First-principles data

According to HSE06, ordered PbSe0.5Te0.5 (space group R-3m) has a calculated band-gap energy of 1.0 eV. In experiments on PbSe0.5Te0.5 (alloy, Fm-3m), the band gap is 0.3 eV (300 K, optical gap).
According to r²SCAN, NiIr8 (space group I4/mmm) (-1% biaxial strain in the (110) plane) has a strain perpendicular to the (110) plane of 0.892 %.
At the HSE06 level, Ba2Al2O5 (space group P4/mmm) shows a calculated band-gap energy of 2.7 eV.
At the PBEsol level, Li3Dy3Si2Ge (space group P-62m) shows a cell volume per atom of 20 Å³ per atom.
According to r²SCAN+D3(BJ), BaPbBr (space group R-3m) has a volumetric mass density of 6.278 g/cm3, an avg. NN distance r_NN of 3.188 Å, a lattice constant a of 5.028 Å, a lattice constant c of 30.76 Å and an average distance from the Br site to its 3 nearest neighbors of 3.206 Å.
At the EAM (force field) level, Fe3PtNi12 (space group P4/mmm) (remark: without LO-TO splitting) shows a highest Γ-point phonon frequency of 310 cm⁻¹.
At the MACE-MPA-0 (machine-learned potential) level, Sc3C2 (space group R-3m) shows a G_H of 19.11 GPa, an E_VRH of 52.28 GPa, a C11 of 176.7 GPa, a C12 of 51.90 GPa, a C13 of 31.14 GPa and a C33 of 73.94 GPa.
At the PET-MAD-S 1.6+D3(BJ) (machine-learned potential) level, Al4Ga4TeSe7 (space group P3m1) (+1.5% biaxial strain in the (0001) plane) shows a cell volume per atom of 26 Å³ per atom.